Crystal & Symmetry & Case & Functional & Remark & Result & experiment \\
\hline
ZnMg3O4 & Cmmm, No. 65 & neutral zinc vacancy, 32-atom cell, μ_i = μ_i(pure element) & LDA & doubtful: it includes the strain energy of another functional's geometry & formation energy 5.61 eV & - \\
BiY2O2(101) surface & I4/mmm, No. 139 & 11.1 Å thin film & GGA-PBE & doubtful & density of states within about 0.2 eV of the Fermi level 0.095 states/eV per atom & - \\
ZnSiCS & R3m, No. 160 & atomically thin sheet, 2L & PBE+D4 & - & density of states within about 0.2 eV of the Fermi level 0.228 states/eV per atom & - \\
Sc2YInO6 & R3 & - & GGA-PBEsol & - & computed band gap 3.78 eV & - \\
CaLiHSiO4 & P2_1, No. 4 & - & HSE06@PBE & - & computed band gap 6.74 eV & - \\
MoSi2-type AlAu2(001) surface & I4/mmm, No. 139 & 13.1 Å thin film & r²SCAN & - & surface energy 1.35 J/m2 & - \\
IrLaSi3 & I4mm, No. 107 & - & GGA-PBEsol & - & density of states within about 0.2 eV of the Fermi level 0.327 states/eV per atom & - \\
hcp Ru & P63/mmc & - & GGA-PBEsol & - & volume 13.3 Å³/atom & volume = 13.57 Å³/atom (diffraction) \\